Simulation summary

cubic ordered In₀.₂₅Al₀.₇₅As (P4̄3m, cubic) by PET-OMAD-S (machine-learned potential) → K_0 63 GPa
WC-type ZrS (P-6m2) by PET-OMAD-S (machine-learned potential) → VRH shear modulus G 94.81 GPa, isotropic Young's modulus in the Voigt–Reuss–Hill (VRH) scheme 232.3 GPa, elastic stiffness constant C11 228.1 GPa, elastic stiffness constant C12 76.30 GPa, elastic stiffness constant C13 95.52 GPa, elastic stiffness constant C33 289.0 GPa
L12 YIn₃ by DFT-PBEsol → density ρ 7.558 g/cm^3, average nearest-neighbour interatomic distance 3.229 angstrom, a 4.566 angstrom, average distance from the Y site to its 12 nearest neighbors 3.229 angstrom [measured: a = 4.594 Å (300 K, X-ray diffraction)]
trigonal Al₃NP₂ (P3m1, trigonal), +1.6% biaxial strain in the (11-20) plane by DFT-PBEsol → E(ε) − E(0) 5.168 meV/atom, average of the two in-plane principal stresses (tension taken as positive) 3.103 GPa
cubic ordered Zr₀.₇₅Hf₀.₂₅ (Pm3̄m, cubic) by revPBE → lowest optical-branch frequency at the BZ center (negative for an imaginary mode) 98.90 cm⁻¹
tetragonal GaAl₂BN₄ (I4̄2m, tetragonal), -0.8% biaxial strain in the (100) plane by DFT (LDA) → electron band mass 0.38 m0
cubic lithium antimonide, +0.8% uniaxial strain along [110] by PBEsol+D3 → mean atomic volume 16.7 Å3/atom [measured: unstrained Li3Sb (Fm-3m): volume = 17.64 Å³/atom (diffraction)]
nickeline (NiAs) (P63/mmc), -2% biaxial strain in the (0001) plane by DFT (LDA) → mean atomic volume 13.2 Å3/atom [measured: unstrained NiAs (P63/mmc): volume = 14.07 Å³/atom (diffraction)]
GaAlP2 (P-4m2), +1.2% biaxial strain in the (110) plane by DFT-r2SCAN → hole effective mass m_h* harmonically averaged over directions 0.284 m0, E(ε) − E(0) 2.385 meV/atom, average of the two in-plane principal stresses (tension taken as positive) 1.710 GPa
tetragonal Pb₂SnS₃ (I4/mmm, tetragonal) by DFT-PBEsol → mean atomic volume 25.0 Å3/atom
zinc-blende InP (F-43m), +1.5% biaxial strain in the (001) plane by vdW-DF-C09 → electron band mass 0.03 m0 [measured: unstrained InP (F-43m): electron mass = 0.077 m_e (at Γ)]
zinc-blende aluminum phosphide, +2.25% shear strain between [001] and [110] by DFT-HSE06 → calculated energy band gap 2.20 eV [measured: unstrained AlP (F-43m): band gap = 2.43 eV]
rhombohedral calcium cyanamide (R3̄m, rhombohedral), +1.5% biaxial strain in the (0001) plane by DFT-PBEsol → K_0 69 GPa
AlCoCu2 (P4mm) by EAM (force field) (remark: doubtful: it relaxed to a cell whose proportions differ from the given one's by over 8%) → mean atomic volume 12.8 Å3/atom
beta-H₂CdO₂ by r2SCAN0 → calculated direct band gap 4.770 eV
cubic Mg₃PbSe₄ (P4̄3m, cubic) by PET-OMat-S+D3(BJ) (machine-learned potential) (remark: without LO-TO splitting) → ω_max(Γ) 280 cm⁻¹